{"formula": "Ga3NAs2", "sg": "P3m1", "xc": "MACE-MPA-0 (machine-learned potential)", "Voigt–Reuss–Hill shear modulus [GPa]": 25.53, "VRH Young's modulus [GPa]": 68.41, "single-crystal elastic constant C11 [GPa]": 96.23, "single-crystal elastic constant C12 [GPa]": 58.62, "single-crystal elastic constant C13 [GPa]": 47.78, "single-crystal elastic constant C33 [GPa]": 147.3}
{"formula": "ordered Cd0.5Zn0.5S", "sg": "P-4m2", "case": "in the unit cell of CdZnSe2", "xc": "PET-OMAD-S (machine-learned potential)", "Voigt–Reuss–Hill shear modulus [GPa]": 25.13, "VRH Young's modulus [GPa]": 60.63, "single-crystal elastic constant C11 [GPa]": 71.81, "single-crystal elastic constant C12 [GPa]": 7.36, "single-crystal elastic constant C13 [GPa]": 22.94, "single-crystal elastic constant C33 [GPa]": 59.82}
{"formula": "antiperovskite Sc3BIn", "sg": "Pm-3m", "xc": "MACE-MPA-0 (machine-learned potential)", "Voigt–Reuss–Hill shear modulus [GPa]": 50.92, "VRH Young's modulus [GPa]": 122.5, "single-crystal elastic constant C11 [GPa]": 151.4, "single-crystal elastic constant C12 [GPa]": 27.55, "single-crystal elastic constant C44 [GPa]": 44.68, "Poisson's ratio (Voigt–Reuss–Hill average)": 0.203}
{"formula": "rock-salt GaN", "sg": "Fm-3m", "xc": "GGA-PBE", "Voigt–Reuss–Hill shear modulus [GPa]": 139.3, "VRH Young's modulus [GPa]": 341.9, "energy relative to wurtzite [meV/atom]": 478.7, "Poisson's ratio (Voigt–Reuss–Hill average)": 0.227, "polycrystalline P-wave velocity [km s⁻¹]": 7.438, "experimental value": "GaN (P63mc): shear modulus 120 GPa (isotropic average), Young's modulus 295 GPa (nanoindentation), Poisson's ratio 0.255 (isotropic average of measured elastic constants); GaN (wurtzite, P63mc): longitudinal speed of sound 8 km/s"}
{"formula": "CoNi2AgAl4", "sg": "Pmmm", "xc": "SevenNet-l3i5 (machine-learned potential)", "remark": "doubtful: it relaxed to a cell whose proportions differ from the given one's by over 8%", "Voigt–Reuss–Hill shear modulus [GPa]": 48.19, "VRH Young's modulus [GPa]": 131.5}
{"formula": "ordered WGe0.25Si1.75", "sg": "Amm2", "xc": "MACE-MPA-0 (machine-learned potential)", "Voigt–Reuss–Hill shear modulus [GPa]": 191.4, "VRH Young's modulus [GPa]": 471.9, "Poisson's ratio (Voigt–Reuss–Hill average)": 0.232, "polycrystalline P-wave velocity [km s⁻¹]": 7.358, "transverse sound velocity vt of the polycrystalline aggregate [km s⁻¹]": 4.345, "Debye temperature (elastic) [K]": 598.8}
{"formula": "HfSiC2", "sg": "Cm", "xc": "SevenNet-0 (machine-learned potential)", "Voigt–Reuss–Hill shear modulus [GPa]": 56.35, "VRH Young's modulus [GPa]": 153.4, "Poisson's ratio (Voigt–Reuss–Hill average)": 0.361, "polycrystalline P-wave velocity [km s⁻¹]": 5.925, "transverse sound velocity vt of the polycrystalline aggregate [km s⁻¹]": 2.760, "Debye temperature (elastic) [K]": 394.1}
{"formula": "AlInO3", "sg": "R-3", "xc": "MACE-MPA-0+D3(BJ) (machine-learned potential)", "Voigt–Reuss–Hill shear modulus [GPa]": 91.37, "VRH Young's modulus [GPa]": 237.4, "single-crystal elastic constant C11 [GPa]": 340.7, "single-crystal elastic constant C12 [GPa]": 145.4, "single-crystal elastic constant C13 [GPa]": 118.3, "single-crystal elastic constant C33 [GPa]": 329.2}